DFT results

C₂₈H₂₈N₂NiO₂S₄ (space group P-1, #2) by r²SCAN+rVV10 => N 2p orbital occupancy per atom 3.4, centre of gravity of the occupied N 2p states with respect to the top of the valence band -5.65 eV, H 1s orbital occupancy per atom 0.7, centre of gravity of the occupied H 1s states with respect to the top of the valence band -6.61 eV, Ni 3d orbital occupancy per atom 8.4, centre of gravity of the occupied Ni 3d states with respect to the top of the valence band -2.08 eV
potassium silver carbonate (space group Ibca, #73) by DFT (r2SCAN) => hydrostatic pressure coefficient of the energy gap 16.3 meV/GPa, calculated volume deformation potential of the band gap a_V -0.59 eV, calculated slope of the minimum direct gap vs. ln(V/V_0) -0.74 eV, B 36.5 GPa
CuCrF₅ (space group C2/c, #15) by r²SCAN+U => m*_DOS (electrons) 2.7 m_e, effective density of states in the conduction band at room temperature 1.1e+20 per cm³, energy distance to the next-lowest conduction band with the same spin orientation 0.26 eV, hole effective mass 4.5 m_e, valence-band density-of-states effective mass 6.6 m_e, valence band effective density of states N_v at room temperature 4.3e+20 per cm³
Nb₂OsPtSn₂ (space group I-42d, #122) by DFT (r2SCAN) => calculated band gap 0.67 eV
La₈PdCu₂ (space group C2/m, #12) by DFT (r2SCAN) => La–Cu nearest-neighbor distance 2.86 Å, La–Pd nearest-neighbor distance 3.10 Å
TlCrBr₃ (space group Pm-3m, #221) by r²SCAN+U+rVV10 => Fermi-level DOS projected onto Tl 6s orbitals (per eV per Tl atom) 0.00, Fermi-level DOS projected onto Tl 6p orbitals (per eV per Tl atom) 0.004, Fermi-level DOS projected onto Cr 3d orbitals (per eV per Cr atom) 0.53, Fermi-level DOS projected onto Br 4p orbitals (per eV per Br atom) 0.059
hexagonal CsCdCl3 (space group P63/mmc) by hybrid DFT (HSE06) => calculated band gap 4.00 eV [observed: optical gap 4.75 eV (optical absorption)]
HfTiTaNb (space group P4mm) by DFT (r2SCAN) => E_form 0.06 eV/atom